Calculations on beta-gallium monoselenide with PBE+D3(BJ) yield a volume of 24.4 Å³/atom. Measurements on it find a volume of 24.24 Å³/atom (diffraction).

With DFT-HSE06, we obtain for a sheet of In2SeS (space group P3m1) (1 layer) a computed smallest direct gap of 2.703 eV.

Calculations on HfTiSi4 (space group F222) with SevenNet-l3i5 (machine-learned potential) yield a formation energy of -0.54 eV/atom.

Calculations on Cu15Al4 (space group P4/mmm) with DFT-r2SCAN yield a lattice constant a of 3.612 Å and a lattice constant c of 17.92 Å.

With DFT-PBEsol, we obtain for TaNbC2 (space group C2/m) a shortest distance between two atoms of 2.199 Å.

With rev-vdW-DF2, we obtain for a two-dimensional structure of MoSeTe (space group P-3m1) (2-layer) an ionization potential of 5.66 eV.

With PBE+D3, we obtain for the Ge_Ga defect (site 1 of 2) in InGa2As3 (space group P21) (1 out of 8) a computed gap between filled and empty levels of 0.000 eV.

With DFT-PBEsol, we obtain for the (010) surface of AlIn5As6 (space group Cm) (19.2 Å thick layer) a computed band gap of 0.52 eV.

With r2SCAN+D3(BJ), we obtain for a neutral Bi vacancy (site 2 of 2) in kochkarite (PbBi4Te7) (space group P-3m1) (36-atom cell) (remark: doubtful: the moment doesn't fit the electron count, so bands are partly filled on this k-mesh) a net spin moment of the cell of 2.533 μB and a largest spin moment on one atom of 0.258 μB.

With DFT-PBE, we obtain for Hf5Al2C3 (space group R-3m) a density of states within about 0.4 eV of the Fermi level of 0.293 states/eV per atom.

With PBE+rVV10L, we obtain for CaZrSb2 (space group R-3m) (remark: doubtful: it includes the strain energy of another functional's geometry) a formation energy of -0.81 eV/atom.

With revPBE+D3(BJ), we obtain for the (0001) surface of Rb3Bi (space group P63/mmc) (11.6 Å film) an electron affinity of 1.92 eV.